First-principles data

* Zn4SiGe3N8 (P1): PET-MAD-S 1.6 (machine-learned potential) volume 11.7 Å³ per atom
* rock-salt stannous selenide (Fm-3m): RPBE volume 29.5 Å³ per atom [measured: volume = 27.27 Å³/atom (diffraction)]
* CsCl-type TiZn: optB88-vdW volume 15.6 Å³ per atom
* rock-salt SnTe (Fm-3m): PET-OMat-S (machine-learned potential) volume 32.8 Å³ per atom [measured: volume = 31.11 Å³/atom (diffraction)]
* Br1 P1 Ti2 (P-6m2): SevenNet-l3i5 (machine-learned potential) volume 16.6 Å³ per atom
* Ga10SbP7As2 (Pm): DFT (PBEsol) volume 21.4 Å³ per atom
* Mo1 N3 W2 (Cm): DFT (PBE) volume 10.3 Å³ per atom
* In5 P4 Sb1 (I-4m2): PET-OMat-S (machine-learned potential) volume 28.3 Å³ per atom
* Pb3SeTe2 (I4/mmm): GFN1-xTB (tight binding) volume 28.7 Å³ per atom
* clinosafflorite (cobalt diarsenide): SevenNet-l3i5 (machine-learned potential) volume 15.8 Å³ per atom [measured: volume = 15.42 Å³/atom (diffraction)]
* O4 Si1 Sn1 (P321): DFT (PBEsol) volume 19.7 Å³ per atom
* BaSrRuSnO6 (I-4): DFT (PBE) volume 13.7 Å³ per atom
* SnS (stannous sulfide) (Pnma): DFT-LDA volume 23.1 Å³ per atom [measured: volume = 24.54 Å³/atom (diffraction)]
* CaMnO3 (Pnma): DFT (PBEsol) (remark: not the ground state) volume 10.2 Å³ per atom
* WC (tungsten monocarbide) (P63/mmc): MACE-MPA-0 (machine-learned potential) volume 10.4 Å³ per atom [measured: WC (P-6m2): volume = 10.38 Å³/atom (diffraction)]
* Ga1 In1 S2 (R3m): PBE+D3(BJ) volume 23.7 Å³ per atom